Crystal	Space group	System	Theory	Result	experiment
beta-TaNO	P21/c	-	DD-PBE0	theoretical widest gap near the Fermi level 2.957 eV; theoretical gap between filled and empty levels 2.957 eV	band gap 2.4 eV (powder, metal-loaded photocatalyst)
SrHfO3	Pnma	Se substituting for O (site 1 of 2), 1 in 24	HSE06	theoretical widest gap near the Fermi level 4.859 eV; theoretical gap between filled and empty levels 4.859 eV	SrHfO3 (Pnma): band gap 6.1 eV (film, spectroscopic ellipsometry)
InAl$_2$BP$_4$	Pm, #6	-	TM	theoretical widest gap near the Fermi level 0.636 eV; theoretical gap between filled and empty levels 0.636 eV	-
MgZnSSe	Cm	P substituting for Se (next to 4 Zn), 11.1% P	HSE06	theoretical widest gap near the Fermi level 2.574 eV; theoretical gap between filled and empty levels 0.000 eV; largest spin moment on one atom 0.217 μB	-